Cs2NiF5 (P4/mmm) | r2SCAN+U | calculated VBM–CBM gap 1.83 eV
K2CuAs (Cmcm) | HSE06 hybrid DFT | calculated VBM–CBM gap 1.85 eV
TaI3Br2 (P-1) | HSE06 hybrid DFT | calculated VBM–CBM gap 2.16 eV
Tl2PdCl4 (P4/mmm) | DFT (PBE) | calculated VBM–CBM gap 1.11 eV
Li3BO3 (R3m) | PBE0 | calculated VBM–CBM gap 7.52 eV
Rb2La2ZnTe5 (Cmcm) | r2SCAN+rVV10 | calculated VBM–CBM gap 1.96 eV
ThZr2O6 (Pmmn) | r2SCAN meta-GGA | calculated VBM–CBM gap 4.36 eV
MnNiGe (F-43m) | DFT (PBEsol) | calculated VBM–CBM gap 0.00 eV
ordered Cs0.5Rb0.5SnBr3 (Fm-3m) | HSEsol | calculated VBM–CBM gap 0.62 eV
RbNi3BiS2 (R-3m) | r2SCAN+rVV10 | calculated VBM–CBM gap 0.00 eV
P (Cmmm) | r2SCAN+rVV10 | calculated VBM–CBM gap 0.00 eV [experiment: P (orthorhombic black phosphorus (A17), Cmce): band gap 0.35 eV]
AgCoF6 (P-1) | r2SCAN+U | calculated VBM–CBM gap 0.93 eV
LiTiPtGa (F-43m), start: r²SCAN | GW (G0W0 from r2SCAN) | calculated VBM–CBM gap 1.38 eV
Ba2ZnPuO6 (Fm-3m) | HSE06 hybrid DFT | calculated VBM–CBM gap 3.53 eV
BaCoIO6 (P312) | DFT (PBE) | calculated VBM–CBM gap 1.17 eV
LiBiO2 (P1) | r2SCAN meta-GGA | calculated VBM–CBM gap 2.84 eV
LuRh4Zn3 (Im-3m) | r2SCAN meta-GGA | calculated VBM–CBM gap 0.00 eV
KSi2N3 (Cmc2_1) | an optimally tuned hybrid | calculated VBM–CBM gap 5.86 eV
Li5CuN2 (Immm) | HSE06 hybrid DFT | calculated VBM–CBM gap 1.25 eV
Na6UMg2P (Pmmn) | r2SCAN meta-GGA | calculated VBM–CBM gap 0.00 eV
Mo2TcO8 (C2/m) | HSE06+D3 | calculated VBM–CBM gap 2.41 eV
KCu3Te2 (R-3m), no spin | HSE06+D3 | calculated VBM–CBM gap 1.23 eV
YGa (Cmcm) | r2SCAN meta-GGA | calculated VBM–CBM gap 0.00 eV
Ba2SnBr3Cl3 (Pnma) | HSEsol | calculated VBM–CBM gap 4.44 eV